DFT results

compound & space group & system & method & remark & result & experiment \\
\hline
AlO$_3$Ti & Pnma & ε$_{biax}$ = +1.5% in the (001) plane & WC & - & total magnetic moment per atom 0.20 μ_B/atom & - \\
AgAu$_2$Sn$_4$ & R$\bar{3}$m & - & DFT (PBEsol) & - & density of electronic states g(E) within roughly 0.2 eV on either side of the Fermi level 0.398 states/eV per atom & - \\
Ga$_2$La & P6/mmm & -1% uniaxial deformation along [1$\bar{1}$00] & PET-OMat-S (machine-learned potential) & without LO-TO splitting & highest optical phonon frequency at Γ 239 cm^-1 & - \\
BiO$_6$Sr$_3$ & R$\bar{3}$ & -0.5% uniaxial deformation along [0001] & DFT-LDA & - & strain energy 0.142 meV atom⁻¹; σ$_{uniaxial}$ (tensile > 0) -0.397 GPa & - \\
BiFe$_2$NPSr$_2$ & Cm & - & HSE06 hybrid DFT & - & calculated electronic band gap 0.00 eV & - \\
Ca$_2$Fe$_2$N$_3$ & C2/m & - & MVS & - & density of electronic states g(E) within roughly 0.2 eV on either side of the Fermi level 0.614 states/eV per atom & - \\
AgBaZn$_6$ & P4/mmm & - & HSEsol & - & calculated electronic band gap 0.00 eV & - \\
NiSi2P3 & Cm & Imm2 order & BEEF-vdW & - & volume 17.5 Å³/atom & - \\
La$_4$N$_4$PdPt & Cmmm & - & r2SCAN meta-GGA & - & formation enthalpy -1.45 eV/atom & - \\
Hf$_4$InPt$_4$Sb$_2$Tl & I$\bar{4}$ & - & r²SCAN+rVV10 & - & volume 21.2 Å³/atom & - \\
AuCa$_8$Pd$_5$Zn$_2$ & Fmm2 & Fmm2-ordered, unlike-pair fraction 33% & HSE06 hybrid DFT & - & calculated electronic band gap 0.00 eV & - \\
Co$_3$Mn & P$\bar{6}$m2 & - & BEEF-vdW & doubtful & total magnetic moment per atom 0.85 μ_B/atom & Co0.75Mn0.25 (alloy, Fm-3m): saturation moment per atom 0.5 μB (magnetisation) \\
AsMnMo & P4/nmm & -3% uniaxial deformation along [100] & PET-OMat-S (machine-learned potential) & - & strain energy 1.603 meV atom⁻¹; σ$_{uniaxial}$ (tensile > 0) -1.060 GPa & - \\
FeV$_2$ & P$\bar{3}$m1 & - & SOGGA11 & - & lowest zone-centre optic mode frequency (negative when imaginary) 226.2 cm^-1 & - \\
Ag$_2$RbSe$_2$Tl & C2/m & - & DFT (PBEsol) & - & volume 26.9 Å³/atom & - \\
Au$_2$Ba & P6/mmm & - & MACE-MPA-0 (machine-learned potential) & - & B$_0$ 43 GPa & - \\